DFT results

Within r2SCAN, In₂Si₂O₇ (P2₁/m) (on the lattice of Y2Si2O7) is found to have a mean distance to the nearest neighbour of 1.719 Å and a mean distance from the In site to its 7 nearest neighbours of 2.363 Å.
Within r2SCAN+rVV10, La2Co2Ga (R-3m) is found to have a volume of 24.5 Å³ per atom.
MgAu₂SnSe₄ (I4̄) was studied in PBEsol, where its volume equals 26.6 Å³ per atom.
HfZrNiCo (F4̄3m) was studied in MACE-MPA-0 (machine-learned potential), where its bulk modulus equals 138 GPa.
Within TASK, B8 BaO (-2.4% biaxial strain in the (11-20) plane) is found to have an onset of strong absorption (10 per μm) of 5.245 eV, a reflectance at 589 nm of 10.31 %, a refractive index at 589 nm of 1.946, an extinction coefficient at 589 nm of 0.000, a refractive index at 193 nm of 2.347 and an extinction coefficient at 193 nm of 0.599. Experiment gives unstrained BaO (Fm-3m) a refractive index of 1.98 (at 589 nm, made by fusion).
KNaTl₂Cl₈ (I4̄) was studied in MACE-MPA-0 (machine-learned potential), where its volume equals 31.2 Å³ per atom.
Within PBEsol, KCoSe₂ (C2/c) (remark: not the ground state) is found to have a net magnetic moment of 0.00 μB per atom.
Lu2Ru2O7 (Fd-3m) was studied in PBEsol, where its net magnetic moment equals 0.07 μB per atom.
MgMnO₂ (P2₁/m) was studied in PET-OMat-S (machine-learned potential), where its volume equals 10.6 Å³ per atom.
Cd₅ZnSSe₅ (P3m1) (-3% biaxial strain in the (0001) plane, other dimensions held) was studied in GLLB-SC, where its mean electron effective mass equals 0.12 electron masses.
Within r2SCAN, Ag₂UO₄ (Cmmm) (remark: without LO-TO splitting) is found to have a highest zone-center phonon frequency of 620 cm⁻¹.
Within LDA, TaCo (Pm3̄m) (-3% biaxial strain in the (001) plane, other dimensions held) (remark: not the ground state) is found to have a net magnetic moment of 0.00 μB per atom.
CuAu-ordered Ga₂PAs was studied in PBEsol, where its volume equals 21.3 Å³ per atom.
Within SevenNet-0 (machine-learned potential), ZrRuCo4 (F-43m) is found to have a lowest optical phonon at the zone centre (negative if imaginary) of 84.13 cm⁻¹.
Sr₂AgAuO₄ (C2/m) was studied in M06-HF, where its computed band gap equals 8.80 eV.
Fe₃RhPt₂ (P3m1) (on the lattice of Ru3RhPt2) was studied in r2SCAN, where its density of states within about 0.2 eV of the Fermi level equals 0.912 states/eV per atom, its spin polarisation near the Fermi level equals -29.76 % and its largest spin moment on one atom equals 3.173 μB.
Within CHGNet 0.3.0 (machine-learned potential), TiVN₂ (C2/m) (-0.75% uniaxial strain along [001]) is found to have a volume of 9.3 Å³ per atom.
Within mBEEF, In₂Ga₃As₂Bi₃ (Imm2) is found to have a density of states within about 0.2 eV of the Fermi level of 0.085 states/eV per atom.
Within LDA, La₂CuAu₃In₄ (P4̄m2) (remark: doubtful: it includes the strain energy of another functional's geometry) is found to have a formation energy of -0.51 eV per atom.
Ta₄CoRh (F4̄3m) was studied in AM05 (remark: not the ground state; doubtful), where its density of states within about 0.2 eV of the Fermi level equals 0.616 states/eV per atom.
Fe₆PtNi (Fm3̄m) (+0.75% biaxial strain in the (110) plane) was studied in PBEsol (remark: doubtful), where its density of states within about 0.2 eV of the Fermi level equals 1.117 states/eV per atom and its spin polarisation near the Fermi level equals -53.33 %.
Ta₈In (I4/mmm) was studied in PET-OMat-S (machine-learned potential), where its lowest optical phonon at the zone centre (negative if imaginary) equals 62.06 cm⁻¹.
Within MGGAC, K₂CdSnI₆ (R3) (+2% biaxial strain in the (0001) plane) is found to have a mean electron effective mass of 0.38 electron masses.
Within PBEsol, CuFeS₂ (I4̄) (+1.5% uniaxial strain along [001]) (remark: doubtful: the cell may not be fully relaxed) is found to have a largest spin moment on one atom of 2.783 μB. In the lab, unstrained CuFeS2 (chalcopyrite, tetragonal, I-42d) shows an ordered moment of 3.85 μB (for Fe, powder neutron diffraction).
Within SCAN+rVV10, Fr₂PdF₆ (Fm3̄m) is found to have a formation energy of -2.39 eV per atom.
ScNbMn2 (P4/mmm) was studied in PBEsol (remark: doubtful), where its mean Fermi velocity equals 2.987 10⁵ m/s.
C₁₆H₈F₂N₂O₂ (P2₁/c) was studied in rVV10, where its computed band gap equals 0.93 eV. Measurements on C16H8F2N2O2 (P21/c) find an optical gap of 1.66 eV (film, 20 nm, UV-vis absorption).
Within MACE-MPA-0 (machine-learned potential), Ca₂AgHgAs₂ (P6̄m2) is found to have a formation energy of -0.61 eV per atom.
Within TPSS, WCu₃ (Immm) (remark: doubtful: it includes the strain energy of another functional's geometry) is found to have a formation energy of 0.45 eV per atom.
Within AK13, MgGeAs2 (I-42d) (at 2 GPa) is found to have a hole mass (harmonic mean over directions) of 0.316 m_e.
Within PBEsol, Pt₂Cu₂Ga (R3̄m) is found to have a formation energy of -0.09 eV per atom.
Within LDA, FeBi2 (I4/mcm) (spins up-down-up-down) is found to have a net magnetic moment of 0.00 μB per atom.